{"compound": "beta-quartz GeO2", "measured": "GeO2 (phase not stated): formation enthalpy = -554.8 kJ/mol, or -1.917 eV/atom (298 K)", "method": "WC", "remark": "doubtful: it includes the strain energy of another functional's geometry", "enthalpy of formation [eV per atom]": -1.52}
{"compound": "InGaSe2", "space_group": "P63mc", "system": "sheet, 2 layers", "method": "PBE+D3(BJ)", "remark": "doubtful", "EA [eV]": 4.73}
{"compound": "Cd5ZnSSe5", "space_group": "Pm", "system": "neutral Zn-on-Cd antisite defect (Zn_Cd) (site 5 of 5), vs. pure elements, 24 atoms/cell", "method": "GGA-PBE", "E_form [eV]": -0.13}
{"compound": "TiRuNiAl", "space_group": "P4mm", "method": "PET-OMat-S (machine-learned potential)", "wavenumber of the lowest-lying optical phonon at the Brillouin zone centre (negative if imaginary) [cm^-1]": 164.9}
{"compound": "CoAl7", "space_group": "P2/m", "system": "(110) slab, 9.6 Å slab", "method": "r²SCAN", "remark": "doubtful: it includes the strain energy of another functional's geometry", "specific surface energy [J/m^2]": 0.73}
{"compound": "wurtzite CdS", "system": "(11-20) slab, 8.2 Å slab", "measured": "CdS (P63mc): ionisation energy = 7.26 eV (photoemission)", "method": "r²SCAN", "ionisation energy [eV]": 6.38}
{"compound": "NbSSe", "space_group": "P-6m2", "system": "neutral Nb-site vacancy (V_Nb) (next to 6 Se), calculated in a cell of 24 atoms", "method": "PBE+D3(BJ)", "mean outward NN displacement Δr around the defect [Å]": 0.006, "largest atomic shift in the host crystal [Å]": 0.059}
{"compound": "orthorhombic NiGe", "system": "(010) slab, 6.9 Å slab", "method": "GGA-PBE", "remark": "doubtful: it includes the strain energy of another functional's geometry", "specific surface energy [J/m^2]": 1.42}
{"compound": "GeBi2S2Te2", "system": "P on the S site (P_S) (6-fold site) in a sheet, 1 out of 8", "method": "DFT-LDA", "remark": "doubtful: it includes the strain energy of another functional's geometry", "substitution energy [eV]": 1.52}
{"compound": "In2SiGeO7", "space_group": "Cm", "method": "GGA-PBE", "enthalpy of formation [eV per atom]": -1.93}
{"compound": "MnBi2Te4", "space_group": "R-3m", "system": "neutral Mn-site vacancy (V_Mn), calculated in a cell of 28 atoms", "method": "PBE+D3(BJ)", "mean outward NN displacement Δr around the defect [Å]": 0.001, "largest atomic shift in the host crystal [Å]": 0.257}
{"compound": "Li2NaAgS2", "space_group": "P-4m2", "system": "Zn substituting for Li (site 2 of 2), 1 in 8", "method": "GGA-PBE", "lattice parameter along the a axis [Å]": 4.361, "lattice parameter c [Å]": 6.067, "⟨d_NN⟩ (dopant site, 4-fold coordination) [Å]": 2.698, "change in cell volume per atom [%]": 1.490}
{"compound": "hcp Ru", "system": "(11-20) slab, 6.8 Å slab", "measured": "Ru (hexagonal close packed, P63/mmc): work function = 4.71 eV", "method": "GGA-PBEsol", "WF [eV]": 4.31}
{"compound": "PbSnO2", "space_group": "P4mm", "system": "sheet, 1 layer", "method": "PBE0@PBE", "remark": "doubtful", "EA [eV]": 2.55}
{"compound": "Na3SbSeS3", "space_group": "R3m", "method": "HSE", "calculated largest gap near E_F [eV]": 2.810, "calculated E_gap (HOMO-LUMO) [eV]": 2.810}
{"compound": "Ge5SiN8", "space_group": "F-43m", "system": "neutral N vacancy (next to 4 Ge), 28-atom cell, from the pure elements", "method": "DFT-LDA", "remark": "doubtful: it includes the strain energy of another functional's geometry", "E_form [eV]": 2.99}